Calculated properties

Crystal  Symmetry  Case  Method  Remark  Magnetization M [Bohr magnetons per atom]  lab value
CdMn3O4  Pmmm  using the Mg3CdO4 cell parameters  PBEsol  -  1.77  -
lanthanum ferrite (LaFeO3)  P4/mbm  -  HISS  -  1.00  LaFeO3 (orthorhombic perovskite, Pnma): saturation moment per atom = 0.0088 μB (single crystal, in a saturating field, weak ferromagnetic moment of canted antiferromagnet)
MnCoSi  P-62m  -  HSE06  -  1.39  -
Al4Mn3  Immm  -  PBEsol  -  0.94  -
Cr3Pt4Cu  P4/mmm  -  LDA  not the ground state; doubtful  0.00  -
Sc3Co2Ga  P4/mmm  spins ferromagnetic  HSE06  -  0.21  -
CuB2GeO6  R-3  on the lattice of CdB2GeO6  r2SCAN  -  0.10  -
chi-Co3W  -  -  MS-PBEl  -  0.31  -
MnZr3Sc3Sb2  P-62m  -  vdW-DF2  doubtful: the result may owe much to the strain of another method's geometry  0.00  -
AlFeLa2O6  P4/mmm  -  LDA  -  0.42  -
D022 Mn3Ga  I4/mmm  at 4 GPa  PBEsol  -  1.13  Mn3Ga (tetragonal D0_22, I4/mmm) at ambient pressure: saturation moment per atom = 0.25 μB (approximate value)
Ga3Mn2  P-3m1  -  v2-sregTM  -  0.73  -
CoTi  Pm-3m  under biaxial strain of -1% in the (110) plane  r2SCAN  -  0.45  -
L21 SnCo2Hf  -  -  r2SCAN  -  0.50  saturation moment per atom = 0.3925 μB
RbGdTe2  R-3m  -  PBEsol  -  1.75  -
AlFeMn2Ta2  Cmcm  -  HISS  -  1.10  -